DFT results

Pb$_{3}$CdSe$_{2}$Te$_{2}$ (R-3m, no. 166) | hybrid DFT (HSE06) | theoretical band gap 1.04 eV
C$_{8}$H$_{9}$NSe (P-1, no. 2), under biaxial strain of -0.75% in the (001) plane | HSEsol (remark: doubtful) | hole mass (harmonic mean over directions) 1.569 m_e
Sc$_{2}$MnGa (P4/mmm, no. 123) | DFT (PBEsol) | formation energy -0.29 eV per atom
Ba$_{2}$Mg$_{6}$SnSi$_{2}$ (Cm, no. 8) | SevenNet-l3i5 (machine-learned potential) | shear modulus (Hill average) 16.04 GPa | Young's modulus (Hill average) 41.85 GPa | Poisson's ratio (Hill average) 0.304 | longitudinal speed of sound in a polycrystal 4.200 km/s | transverse speed of sound in a polycrystal 2.228 km/s | elastic Debye temperature 244.7 K
GaCoF$_{6}$ (R-3, no. 148), +0.75% uniaxial strain parallel to [0001] | DFT (r2SCAN) | spin polarisation near the Fermi level -100 % | largest spin moment on one atom 3.247 μB | energy relative to the unstrained cell 0.220 meV/atom | uniaxial stress, positive in tension 0.727 GPa
Sc$_{2}$MnTeO$_{8}$ (Cmmm, no. 65), spin-restricted | DFT (r2SCAN) (remark: doubtful: two programs disagree under PBEsol) | theoretical band gap 0.00 eV
ZnSiO3 (R-3c) | DFT (PBEsol) | formation energy -2.18 eV per atom; vs experimental value: ZnSiO3 (phase not stated): formation enthalpy -1262 kJ/mol
NaMnO$_{2}$ (P2/c, no. 13), +1.5% uniaxial strain parallel to [001] | hybrid DFT (HSE06) | largest spin moment on one atom 3.717 μB; vs experimental value: unstrained NaMnO2 (C2/m): ordered moment 2.92 μB (for Mn, neutron powder diffraction)
Mg$_{4}$Au$_{3}$Sn (R-3m, no. 166), at the lattice parameters of Mg$_{4}$Au$_{3}$Ga | DFT (PBEsol) | density of states within about 0.2 eV of the Fermi level 0.284 states/eV per atom
SrRuNi3O8 (R-3m) | DFT (r2SCAN) | density 4.803 g/cm³ | mean distance to the nearest neighbour 1.963 Å | lattice constant a 5.779 Å | lattice constant c 17.67 Å | mean distance from the Sr site to its 6 nearest neighbours 2.535 Å
PtS$_{2}$F$_{2}$ (C2/m, no. 12) | r²SCAN-L | density of states within about 0.2 eV of the Fermi level 0.454 states/eV per atom
CdZn$_{4}$S$_{2}$Se$_{3}$ (Imm2, no. 44), under biaxial strain of -2% in the (100) plane | hybrid DFT (HSE06) | theoretical band gap 2.34 eV